Calculated properties

Nb2WVS8 (No. 65) / AM05 (remark: doubtful: it includes the strain energy of another functional's geometry) / formation energy -0.6 eV per atom
MgCuP (P4/nmm) / LDA / formation energy -0.5 eV per atom
Cd$_3$PbSe$_2$Te$_2$ (Fmm2) / HSE06 (remark: doubtful: it includes the strain energy of another functional's geometry) / formation energy -0.6 eV per atom
CsInTe (Cmcm) / MS0 / formation energy -0.7 eV per atom
Ag$_2$TeI$_6$ (R$\bar{3}$) / PET-MAD-S 1.6+D3(BJ) (machine-learned potential) / formation energy -0.5 eV per atom
Ti2S2TeSe (Pmc21) / SCAN+rVV10 (remark: doubtful: it includes the strain energy of another functional's geometry) / formation energy -1.3 eV per atom
CrVO4-type GaPO4 (Cmcm) / MS1 / formation energy -2.2 eV per atom [lab value: GaPO4 (trigonal, P3121): formation enthalpy = -1413 kJ/mol]
Li2Al2SeTe3 (C2) / PBEsol+D3 (remark: doubtful: it includes the strain energy of another functional's geometry) / formation energy -0.8 eV per atom
La$_2$SbSe (Imma) / PBEsol / formation energy -1.6 eV per atom
ReNi$_4$Pd$_2$Zn (P$\bar{4}$m2) / HSE06 (remark: doubtful: it includes the strain energy of another functional's geometry) / formation energy 0.0 eV per atom
LaTiFe$_2$Ge$_2$ (P$\bar{3}$m1) / PBEsol / formation energy -0.7 eV per atom
CdGePAs (P1) / HSE06 / formation energy -0.2 eV per atom
CoTi$_2$Cu$_2$ (P$\bar{3}$m1) / MACE-MPA-0 (machine-learned potential) / formation energy 0.0 eV per atom
Y$_2$CoPt (P4/mmm) / LDA / formation energy -0.7 eV per atom
KGaBr$_6$ (P1) / r2SCAN / formation energy -1.1 eV per atom
NaCuSe (P6$_3$/mmc) / PBEsol / formation energy -0.6 eV per atom
Mg$_2$LaBiO$_6$ (R3) / HSE06 / formation energy -2.3 eV per atom
Ru$_7$In$_3$ (C2/m) / r2SCAN / formation energy 0.3 eV per atom
Ru6Ga5Sn (Cmmm) / PBEsol / formation energy -0.3 eV per atom
TaMo (C2/m) / r2SCAN+SOC / formation energy -0.2 eV per atom
Ir6SnGe (P42/mcm) / LDA (remark: doubtful: it includes the strain energy of another functional's geometry) / formation energy 0.0 eV per atom
Y$_3$SiN (Pm$\bar{3}$m) / r2SCAN / formation energy -1.1 eV per atom
Pb$_2$IrO$_4$ (I4/mmm) / BLYP (remark: doubtful: it includes the strain energy of another functional's geometry) / formation energy -0.9 eV per atom
ZrMo2Se8 (P-3m1) / PET-OMat-S+D3(BJ) (machine-learned potential) / formation energy -0.2 eV per atom
TiVPtTe$_6$ (Cm) / r2SCAN+D3(BJ) / formation energy -0.5 eV per atom
Fe$_8$Al$_3$ (R$\bar{3}$m), magnetic ordering: ferromagnetic / PBEsol / formation energy -0.2 eV per atom
Hf$_3$Pb (Pm$\bar{3}$m) / RPA@r2SCAN / formation energy 0.0 eV per atom
MoPdPt (Cmmm) / HSE06 / formation energy -0.2 eV per atom
Cs$_2$Tl$_2$NiPdSe$_4$ (Pmm2) / PBEsol / formation energy -0.6 eV per atom
Ti3Cu4 (I4/mmm) / BEEF-vdW / formation energy -0.1 eV per atom [lab value: formation enthalpy = -68 kJ/mol (calorimetry)]
Ca2GaNbO6 (I4/m) / PBEsol / formation energy -2.8 eV per atom
HfLi$_4$Zn (F$\bar{4}$3m) / HSE06 (remark: doubtful: it includes the strain energy of another functional's geometry) / formation energy 0.3 eV per atom